Simulation summary

With r²SCAN, we obtain for orthorhombic Cu2CdSiSe2Te2 [Fmm2, #42] a ΔH_f of -0.34 eV atom⁻¹.
Calculations on trigonal NbRu2Cu3Al2 [P3m1, #156] with TM yield an electronic DOS in a window of about ±0.2 eV centered on the Fermi energy of 0.414 states/eV per atom.
With r²SCAN, we obtain for rhombohedral CaCoF6 [R-3m, #166] (using the BaCoF6 cell parameters) a magnetic moment of 0.62 μB/atom.
When C18Br6 (Fdd2) is measured, a = 13.647, b = 21.689, c = 12.508 Å (150 K, diffraction, on the paper's own axes). With r2SCAN+D3(BJ), we obtain for orthorhombic C18Br6 [Fdd2, #43] (pressurized to 3 GPa) a length of lattice vector a of 12.38 Å, a length of lattice vector b of 21.00 Å, a cell length c of 12.21 Å, a calculated density of 2.911 g/cc, an average nearest-neighbor distance of 1.425 Å and a shortest C–neighbor distance in the first coordination shell of 1.227 Å.
When unstrained Ca3SnO (Pm-3m) is measured, the volume is 22.59 Å³/atom (diffraction). Calculations on antiperovskite Ca3SnO [Pm-3m, #221] (uniaxial [111] strain of -1.5%) with r²SCAN yield a volume per atom of 22.3 Å³ per atom.
Calculations on hexagonal UAgSi [P63/mmc, #194] with SevenNet-l3i5 (machine-learned potential) yield a ΔH_f of -0.03 eV atom⁻¹.
With HSE06, we obtain for BaSrGa2F10 [C2] a computed VBM–CBM gap of 8.23 eV.
With vdW-DF-cx, we obtain for HfMo3Se2Te6 [P3m1] an electronic DOS in a window of about ±0.4 eV centered on the Fermi energy of 0.250 states/eV per atom.
Experimentally, La2Zr2O7 (Fd-3m) has a formation enthalpy of -4102 kJ/mol (powder, 298 K, high-temperature oxide melt drop solution calorimetry). With r²SCAN, we obtain for monoclinic La2Zr2O7 [P21, #4] a ΔH_f of -3.77 eV atom⁻¹.
Calculations on cubic CrFe2Al [F-43m, #216] with SCAN yield a volume per atom of 12.3 Å³ per atom.
Calculations on tetragonal BaMgAuSi2 [I-4m2, #119] with AM05 yield a minimum optical phonon frequency ω_min at the Γ point (imaginary modes negative) of 78.66 cm^-1.
As measured, Ba2MnP2O8 (P21/c) has a volume of 14.89 Å³/atom (diffraction). With r²SCAN, we obtain for monoclinic Ba2MnP2O8 [C2/m, #12] a volume per atom of 16.5 Å³ per atom.